Calculated properties

With B3LYP, we obtain for 2H-tin disulfide (-0.8% biaxial strain in the (0001) plane) a theoretical lowest direct bandgap of 3.144 eV. When unstrained SnS2 (CdI2 type, P-3m1) is measured, the smallest direct gap is 2.88 eV (single crystal, forbidden direct transitions, optical absorption).
Calculations on Bi₂KO₆Ta in P4mm with r²SCAN yield a formation energy from the elements of -1.95 eV atom⁻¹.
Calculations on CIn in P6₃mc with r²SCAN yield a density ρ of 6.221 g/cm3, a mean NN distance of 2.201 Å, a unit-cell edge length a of 3.581 Å, a unit-cell parameter c of 6.097 Å and an average distance from the C site to its 4 nearest neighbors of 2.226 Å.
With GGA-PBEsol, we obtain for MgZn2Te3 in Imm2 a V/N of 29.7 Å³/atom.
Calculations on Cd₂MgSe₄Zn in Amm2 (-3.6% uniaxial strain along [100]) with PBE+D3(BJ) yield a theoretical lowest direct bandgap of 0.958 eV.
With LDA, we obtain for 1T-hafnium diselenide in P-3m1 a G_VRH of 27.77 GPa, a Hill Young's modulus EH of 66.30 GPa, an elastic stiffness constant C11 of 122.8 GPa, an elastic stiffness constant C12 of 23.54 GPa, an elastic stiffness constant C13 of 7.72 GPa and an elastic stiffness constant C33 of 44.54 GPa.
Calculations on AlGa₂N₃ in P6₃mc with PBE0@PBE yield a theoretical lowest direct bandgap of 4.493 eV. Experiment gives AlGa2N3 (alloy, P63mc) a band gap of 4.09 eV (film, photoluminescence peak).
Calculations on Mg4CBr4 in I4/mmm (at 3 GPa) with r²SCAN yield a unit-cell edge length a of 4.688 Å, a unit-cell parameter c of 15.53 Å, a density ρ of 4.174 g/cm3, a mean NN distance of 2.537 Å, a minimum first-shell distance around Br of 2.835 Å and a longest center-to-vertex distance in the Br coordination polyhedron of 2.850 Å.